First-principles data

| crystal | space group | experimental value | theory | volume per atom [Å3/atom] |
|---|---|---|---|---|
| GaMo4Te4Se4 | F-43m | volume = 23.03 Å³/atom (diffraction) | r2SCAN | 23.8 |